{"compound": "B₂Fe₃Mn", "space_group": "#42", "method": "HISS", "density of states within about 0.2 eV of the Fermi level [states/eV per atom]": 0.255, "spin polarisation near the Fermi level [%]": -15.72, "largest spin moment on one atom [μB]": 3.679}
{"compound": "Pb₇Sn₃", "space_group": "#12", "system": "under biaxial strain of -2% in the (001) plane", "method": "LDA", "density of states within about 0.2 eV of the Fermi level [states/eV per atom]": 0.488}
{"compound": "C2ClNO", "space_group": "P-1", "system": "at 6 GPa", "method": "rVV10", "volume [Å³ per atom]": 13}
{"compound": "Cd₃Te₅Zn₂", "space_group": "#44", "method": "r2SCAN+D3(BJ)-ATM", "volume [Å³ per atom]": 32}
{"compound": "montroydite (HgO)", "space_group": "Pnma", "system": "-2% biaxial strain in the (001) plane", "expt.": "unstrained HgO (Pnma): volume = 16.07 Å³/atom (diffraction)", "method": "r2SCAN+D3(BJ)", "volume [Å³ per atom]": 16}
{"compound": "BaCaPd", "space_group": "#11", "method": "PBEsol", "bulk modulus [GPa]": 20}
{"compound": "NbS₂ (niobium disulfide)", "space_group": "#194", "system": "with the lattice vectors of NbSe₂", "expt.": "unstrained NbS2 (3-layer polytype, R3m): highest zone-centre phonon = 450 cm⁻¹ (Raman spectroscopy)", "method": "r2SCAN+D3(BJ)", "remark": "without LO-TO splitting", "highest zone-center phonon frequency [cm⁻¹]": 384}
{"compound": "Pd7Cd", "space_group": "Fm-3m", "method": "PET-MAD-S 1.6 (machine-learned potential)", "remark": "without LO-TO splitting", "highest zone-center phonon frequency [cm⁻¹]": 223}
{"compound": "GeLi₂SeTe", "space_group": "#11", "method": "PBEsol", "mean electron effective mass [electron masses]": 0.23}
{"compound": "O₈TiZn₆", "space_group": "#225", "system": "+0.75% [111] uniaxial strain", "method": "r2SCAN", "calculated smallest direct gap [eV]": 2.107}
{"compound": "LaNaOSe", "space_group": "#129", "method": "HSE06", "calculated band gap [eV]": 3.7}
{"compound": "La₃OY", "space_group": "#221", "system": "at a pressure of 0.5 GPa", "method": "PET-OMat-S (machine-learned potential)", "remark": "without LO-TO splitting", "highest zone-center phonon frequency [cm⁻¹]": 255}
{"compound": "C15 NbCr2", "space_group": "Fd-3m", "method": "PBEsol", "density of states within about 0.2 eV of the Fermi level [states/eV per atom]": 1.161}
{"compound": "Se₄Te₂Zr₃", "space_group": "#164", "method": "r2SCAN-L", "density of states within about 0.2 eV of the Fermi level [states/eV per atom]": 0.156}
{"compound": "AgAuLaSi₂", "space_group": "#22", "method": "LDA", "density of states within about 0.4 eV of the Fermi level [states/eV per atom]": 0.266}
{"compound": "FH₂Li₃", "space_group": "#164", "method": "WC", "mean electron effective mass [electron masses]": 0.50}
{"compound": "AlCo₂Ni", "space_group": "#123", "system": "at a pressure of 3 GPa", "method": "revTPSS", "net magnetic moment [μB per atom]": 0.7}
{"compound": "ScMn2Si2", "space_group": "I4/mmm", "method": "MACE-MPA-0 (machine-learned potential)", "elastic constant C44 [GPa]": 77.17, "Poisson's ratio (Hill average)": 0.243}
{"compound": "InSe₂SnZn₃", "space_group": "#166", "method": "PBEsol", "density of states within about 0.2 eV of the Fermi level [states/eV per atom]": 0.208, "shear modulus (Hill average) [GPa]": 25.11, "Young's modulus (Hill average) [GPa]": 66.20, "elastic constant C11 [GPa]": 87.19, "elastic constant C12 [GPa]": 40.63, "elastic constant C13 [GPa]": 35.71}
{"compound": "AlNbTaV₃", "space_group": "#160", "method": "r2SCAN+D3(BJ)", "density of states within about 0.4 eV of the Fermi level [states/eV per atom]": 1.010, "energy of mixing from Nb2V3Al and Ta2V3Al in the R-3m structure [meV/atom]": 0.741}
{"compound": "Rh3Al", "space_group": "Pm-3m", "system": "on the lattice of Rh3Ga", "method": "LDA", "density of states within about 0.2 eV of the Fermi level [states/eV per atom]": 0.944, "mean Fermi velocity [10⁵ m/s]": 3.304}
{"compound": "CMgZr₂", "space_group": "#166", "method": "PET-OMAD-S (machine-learned potential)", "volume [Å³ per atom]": 18}
{"compound": "F₆GaInMn", "space_group": "#149", "system": "under biaxial strain of +3% in the (0001) plane", "method": "PBEsol+DMFT", "calculated band gap [eV]": 4.0}
{"compound": "AlGa₃Se₆", "space_group": "#1", "method": "PBEsol", "volume [Å³ per atom]": 25}